Computed values

We ran PET-OMat-S (machine-learned potential) on Hf4ZrNi5 [P4/mmm] (remark: without LO-TO splitting) and found that its top zone-centre optical mode is 175 1/cm.
We ran DFT-PBEsol on monoclinic Cu5 Pt1 [No. 10] (remark: without LO-TO splitting) and found that its top zone-centre optical mode is 267 1/cm.
We ran DFT-PBEsol on Fe6Co [R-3m] (remark: without LO-TO splitting) and found that its top zone-centre optical mode is 305 1/cm.
We ran rVV10 on crystalline borazine (BNH2) (pressurized to 2 GPa) (remark: without LO-TO splitting) and found that its top zone-centre optical mode is 3475 1/cm. As measured, BNH2 (P43212) at ambient pressure has a highest zone-centre phonon of 3442 cm⁻¹ (105 K, ATR infrared spectroscopy).